Computed values

compound & space group & functional & volume per atom [Å³/atom] & measured \\
\hline
In2 P1 Sb1 & R3m, no. 160 & PBEsol & 29.9 & - \\
Ca2 Cd1 O4 Zn1 & P$\bar{4}$2m, no. 111 & MACE-MPA-0 (machine-learned potential) & 16.3 & - \\
M'-YTaO$_{4}$ & - & SevenNet-l3i5 (machine-learned potential) & 12.7 & volume = 12.25 Å³/atom (diffraction) \\
Cd2 Mg1 O6 Zn3 & P31m, no. 157 & MACE-MPA-0 (machine-learned potential) & 13.8 & - \\
Ni1 Pt1 Si2 & Pmc2$_{1}$, no. 26 & PBEsol & 13.3 & - \\
Mo1 S4 V1 & Pmmn, no. 59 & LDA & 16.3 & - \\
Ca3 Cd1 O4 & P4/mmm, no. 123 & PBEsol & 13.4 & - \\
Bi1 Li2 Nb1 O6 & R$\bar{3}$, no. 148 & MACE-MPA-0 (machine-learned potential) & 11.9 & - \\
Cd3 S2 Se1 & Imm2, no. 44 & PET-OMAD-S (machine-learned potential) & 25.8 & - \\
S4 Se2 Sn2 Zr1 & Cm, no. 8 & PBE+D3(BJ) & 23.2 & - \\
Sn4S5Se2Te & Cm & PET-MAD-S 1.6 (machine-learned potential) & 25.6 & - \\
As1 Ga5 P4 & Cm, no. 8 & GFN1-xTB (tight binding) & 22.8 & - \\
Ag2InGaTe4 & I-4 & PBE+D3(BJ) & 31.6 & - \\
zinc-blende AlAs & F-43m & PBEsol & 22.8 & volume = 22.67 Å³/atom (diffraction) \\
Mg1 Te1 & P6$_{3}$mc, no. 186 & PET-OMat-S (machine-learned potential) & 34.5 & - \\
Cs1 I1 & Fm$\bar{3}$m, no. 225 & PBEsol & 55.9 & Cs1 I1 (Pm-3m): volume = 47.62 Å³/atom (diffraction) \\
Cs2SnCl2I4 & I4/mmm & PBE & 43.3 & - \\
BaCuTeF & P4/nmm & LDA & 21.3 & - \\
Sb3Al3P2As4 & Cm & rev-vdW-DF2 & 24.4 & - \\
Hf2 S1 Se3 & Pm, no. 6 & rev-vdW-DF2 & 24.2 & - \\
Al1 Ga1 In1 O6 Sc1 & Cm, no. 8 & MACE-MPA-0 (machine-learned potential) & 12.2 & - \\
Co6 Ir1 Pt1 Rh4 & P1, no. 1 & r2SCAN & 12.8 & - \\
Hf1 La2 O7 Ti1 & Imma, no. 74 & r2SCAN & 13.5 & - \\
K2TiF6 & P-3m1 & SevenNet-0 (machine-learned potential) & 15.6 & volume = 14.63 Å³/atom (diffraction) \\
Sc3Al2N5 & C2/m & PBEsol & 10.1 & - \\
Si1 Sn1 & F$\bar{4}$3m, no. 216 & r2SCAN & 27.2 & - \\
Cs2 I6 Pb1 Sn1 & Pmc2$_{1}$, no. 26 & LDA & 40.7 & - \\
Fe1 Ni1 Pt2 & Pmmm, no. 47 & EAM (force field) & 12.7 & - \\
perovskite KMgF$_{3}$ & - & PBEsol & 12.7 & volume = 12.67 Å³/atom (diffraction) \\
B1 N1 & P$\bar{6}$m2, no. 187 & rVV10 & 9.0 & B1 N1 (F-43m): volume = 5.91 Å³/atom (diffraction) \\
Se10 Sn3 Zr2 & C2/m, no. 12 & PBE+D3(BJ) & 25.2 & - \\
Mn4 Nb1 Ti1 & P6$_{3}$mc, no. 186 & PET-OMat-S (machine-learned potential) & 12.9 & - \\